chalcopyrite BCuS2; DFT (r2SCAN); computed minimum direct band gap: 1.95 eV [experiment: optical gap 3.61 eV (at an unstated temperature, by diffuse reflectance, on a powder)]
La2O9Si3 in P63/m; r2SCAN0; computed minimum direct band gap: 7.42 eV; ρ: 4.18 g/cm^3; signed distance to the hull of all other phases (positive above): 44 meV per atom
LuMg6NaS8 in R-3m; hybrid DFT (HSE06); computed minimum direct band gap: 3.97 eV; ρ: 2.76 g/cm^3; signed distance to the hull of all other phases (positive above): 29 meV per atom
AsBrCdHg in P2/m; hybrid DFT (HSE06); computed minimum direct band gap: 1.86 eV